Calculated properties

DFT-r2SCAN predicts that LaLuP₂ (Imma, orthorhombic) has a calculated E_gap of 0.00 eV.

DFT-PBEsol gives PdTa₂Ge₂ (C2/m, monoclinic) a formation energy of -0.31 eV/atom.

DFT-HSE06 predicts that Sc3AlGaN5 (Imm2) has a formation energy of -1.47 eV/atom.

DFT-HSE06 predicts that SiN2 (Pa-3) (+2.4% biaxial strain in the (001) plane) has a calculated minimum direct energy gap of 7.140 eV, a strain energy of 21.13 meV per atom and an average in-plane stress (tensile positive) of 18.93 GPa.

EAM (force field) predicts that Fe2Co3Pd4 (C2/m) has a volume per atom of 13.0 Å^3/atom.

MACE-MPA-0 (machine-learned potential) predicts that ScO2 (C2/m) has a formation energy of -3.01 eV/atom.

DFT-r2SCAN predicts that RbK₂Cu₃Bi₂ (R3̄m, rhombohedral) has a volume per atom of 30.0 Å^3/atom.

r2SCAN+D3(BJ) gives CuZrF6 (P-3) a cell parameter a of 5.341 Å, a c lattice constant of 13.22 Å, a ρ of 4.100 g cm⁻³, a mean nearest-neighbor separation of 1.974 Å and a shortest Cu–X distance (X any atom) of 1.997 Å.

DFT-PBEsol predicts that Ga₂Al₃N₄P (I4̄m2, tetragonal) has a volume per atom of 12.2 Å^3/atom.

PET-OMat-S (machine-learned potential) gives In2GaN3 (P3m1) a formation energy of -0.09 eV/atom.

PET-OMat-S (machine-learned potential) predicts that BaPt₄Ag (F4̄3m, cubic) has a volume per atom of 19.8 Å^3/atom.

DFT-HSE06 predicts that K₂NaSnOF₅ (I4mm, tetragonal) has a calculated minimum direct energy gap of 4.653 eV.

DFT-PBEsol predicts that BaAlInPo₄ (P4₂22, tetragonal) has a median optical transition energy of 3.104 eV and an energy difference ΔE with respect to the I222 ordered configuration of 1.972 meV per atom.

DFT-HSE06 gives Hf₅Zn₄Al (P4/mmm, tetragonal) a formation energy of -0.20 eV/atom.

rSCAN predicts that Na₂CdBr₄ (Cmmm, orthorhombic) (uniaxial strain ε = -2.25% along [001]) has a calculated E_gap of 3.72 eV.

PBEsol+SOC gives Ce₂FeNiN (P4/mmm, tetragonal) a DOS within ~0.2 eV of E_F of 2.128 states/eV per atom.

BLYP gives Nb₂IrCo (R3̄m, rhombohedral) a total magnetic moment per atom of 0.00 μB/atom.

rigid-ion Morse (force field) gives 2H-ScCuO₂ (under +1.2% shear between [11̄00] and [112̄0]) a strain energy of 0.449 meV per atom and a shear stress component of 0.942 GPa.

DFT (LDA) gives NpPd₂Si₂ (I4/mmm, tetragonal) (+3.6% (110) biaxial strain) (remark: not the ground state) a total magnetic moment per atom of 0.75 μB/atom.

rSCAN gives NaAlSiTe₄ (I4̄, tetragonal) a direction-averaged hole mass m_h (harmonic mean) of 0.658 m_e.

RPA@r2SCAN predicts that PtNiAl2 (I-4m2) has a total-energy difference E − E_Fm3̄m of 46.18 meV per atom.

BEEF-vdW gives LaPtAs (I4₁md, tetragonal) a frequency of the lowest Γ-point optical mode (negative values denote imaginary frequencies) of 28.69 cm-1.

DFT (LDA) predicts that SrTiO₃ (P4mm, tetragonal) has an electron effective mass m* of 0.53 m_e. In the lab, SrTiO3 (Pm-3m) shows an electron mass of 1.5 mₑ (a cyclotron mass, at a low temperature, by quantum oscillations, on electron-doped single crystals).

DFT-PBEsol predicts that Cs₂TlAlCl₆ (Fm3̄m, cubic) has a G_VRH of 8.67 GPa, an isotropic Young's modulus in the Voigt–Reuss–Hill (VRH) scheme of 23.13 GPa, an elastic constant C11 of 49.14 GPa, an elastic constant C12 of 10.27 GPa and an elastic constant C44 of 4.70 GPa.

r2SCANh predicts that C₁₂H₁₂S₄ (P2₁/c, monoclinic) (P = 2 GPa) has a calculated E_gap of 2.00 eV.

DFT-HSE06 predicts that SiSn (I-4) (+0.8% biaxial strain in the (001) plane) has a volume per atom of 27.0 Å^3/atom.

DFT-PBEsol gives Hg₂ZnSb₂ (P3m1, trigonal) a ρ of 9.397 g cm⁻³, a mean nearest-neighbor separation of 2.870 Å, a cell parameter a of 4.330 Å, a c lattice constant of 7.727 Å and a mean radius of the first coordination shell around the mercury site of 2.969 Å.

rVV10 predicts that Nb3MoRu2 (P4/mmm) (+1.5% uniaxial strain along [001]) has a strain energy of 2.829 meV per atom and a uniaxial stress (tension positive) of 3.607 GPa.

DFT-r2SCAN predicts that Ta₅Nb₄ (I4/mmm, tetragonal) (uniaxial strain ε = -3% along [001]) has a calculated E_gap of 0.00 eV.

vdW-DF2 gives Ga₂ScAlO₆ (C2/m, monoclinic) a calculated minimum direct energy gap of 1.409 eV.

PET-OMAD-S (machine-learned potential) gives Ag3Cd (Pm-3m) a longitudinal sound speed in the polycrystalline material of 3.721 km/s, a transverse elastic wave velocity in the polycrystal of 1.800 km/s and a Debye temperature Θ_D from the average sound velocity of 232.8 K.

DFT-PBEsol predicts that Ga₆P₂AsSb₃ (P3m1, trigonal) has an elastic constant C44 of 29.30 GPa, a polycrystalline Poisson's ratio ν (Hill average) of 0.251, an empirically estimated Vickers hardness of 5.525 GPa, a longitudinal sound speed in the polycrystalline material of 4.617 km/s, a transverse elastic wave velocity in the polycrystal of 2.662 km/s and a Debye temperature Θ_D from the average sound velocity of 302.3 K.